GePTe3 (R-3), +1.5% biaxial strain in the (0001) plane
functional: r2SCAN+D3(BJ)
remark: doubtful: it relaxed to a cell whose proportions differ from the given one's by over 8%; without LO-TO splitting
maximum zone-center phonon frequency (no LO-TO splitting): 295 cm^-1

AlGa2InAs4 (Pmm2), at the lattice parameters of InGa2AlP4
functional: DFT-r2SCAN
theoretical VBM–CBM gap: 1.50 eV

AlGaNP (R3m)
functional: DFT-PBEsol
minimum optical phonon frequency ω_min at the Γ point (imaginary modes negative): 116.0 cm^-1

Y2CBr2 (R-3m), +1.2% shear strain between [11-20] and [0001]
functional: r2SCAN+D3(BJ)
remark: without LO-TO splitting
maximum zone-center phonon frequency (no LO-TO splitting): 516 cm^-1

GaInMgO4 (R3m), -3% biaxial strain in (0001), no Poisson relaxation
functional: DFT-PBEsol
ΔE vs. the undeformed cell: 28.70 meV per atom
⟨σ∥⟩ (tension positive): -13.40 GPa

NiYSi (P4/nmm)
functional: r2SCAN+rVV10
volume per atom: 17.5 Å^3/atom

Cd4MgS5 (I-4m2)
functional: BEEF-vdW
elastic modulus C13: 44.98 GPa
elastic modulus C33: 62.97 GPa
elastic modulus C44: 24.13 GPa
Poisson's ratio from the Hill-averaged bulk and shear moduli: 0.353
polycrystalline longitudinal sound velocity: 4.249 km/s
aggregate shear-wave velocity VS: 2.024 km/s

HfScLaBaO6 (R3)
functional: OFR2
mh* (harmonic average over directions): 2.087 m_e

Ba4SbCl5 (Immm)
functional: DFT-HSE06
theoretical VBM–CBM gap: 1.94 eV

Ga4CO4 (I-4), +1.5% strain along [110], no Poisson relaxation
functional: DFT-r2SCAN
minimum optical phonon frequency ω_min at the Γ point (imaginary modes negative): 157.4 cm^-1
average high-frequency dielectric constant: 4.104
n_avg (long-wavelength limit, mean over directions): 2.026

Zn3LaAl2 (P6/mmm)
functional: MS2
density of states within about 0.2 eV of the Fermi energy: 0.491 states/eV per atom

Cu2Y2Mg2As3P (Cm)
functional: PET-MAD-S 1.6 (machine-learned potential)
formation energy: -1.01 eV atom⁻¹

WCrV (I4mm)
functional: DFT-HSE06
Debye temperature ΘD from the average sound velocity: 446.1 K

TeSe2 (P4_12_12)
functional: HISS+SOC
theoretical min. direct gap: 1.572 eV

AlAuTa2 (Cmm2), at the lattice parameters of Ta2AuZn
functional: HSEsol+SOC
density of states within about 0.2 eV of the Fermi energy: 0.344 states/eV per atom
mean Fermi speed: 5.388 10⁵ m/s

PtRuMoW (Pmmm)
functional: DFT-PBEsol
remark: without LO-TO splitting
maximum zone-center phonon frequency (no LO-TO splitting): 211 cm^-1

In3Sn (I4/mmm)
functional: DFT (LDA)
mean Fermi speed: 12.39 10⁵ m/s

AlInCu2OSe3 (P1)
functional: optB88-vdW+U
volume per atom: 20.5 Å^3/atom

ZnRuTi2 (P4/mmm)
functional: DFT (LDA)
volume per atom: 14.1 Å^3/atom

diplatinum silicide (Fm-3m)
functional: r2SCAN+rVV10
formation energy: -0.74 eV atom⁻¹
measured: Pt2Si (I4/mmm): formation enthalpy = -190 kJ/mol (298.15 K, calorimetry)

Gd2Ni2GeSi (P-6m2)
functional: HISS
net magnetization: 2.56 μB/atom

SrPtAl2 (R3m)
functional: PET-OMat-S (machine-learned potential)
remark: without LO-TO splitting
maximum zone-center phonon frequency (no LO-TO splitting): 348 cm^-1

stannite HgCu2GeS4 (I-42m), -2.25% uniaxial strain parallel to [110]
functional: DFT-r2SCAN
cell parameter a: 5.445 angstrom
lattice parameter c: 10.65 angstrom
crystal density: 5.559 g/cm3
mean nearest-neighbour (NN) spacing: 2.299 angstrom
shortest bond length from Cu to its first coordination sphere: 2.292 angstrom
distance from copper to the furthest atom in its first coordination sphere: 2.293 angstrom
measured: unstrained HgCu2GeS4 (stannite, I-42m): a = 5.487, c = 10.543 Å (300 K); unstrained HgCu2GeS4 (tetragonal, low-temperature modification, I-42m): density = 5.5339 g/cm³ (X-ray density)

MgSc2HfO6 (R3)
functional: MGGAC
remark: doubtful
me*: 2.09 m_e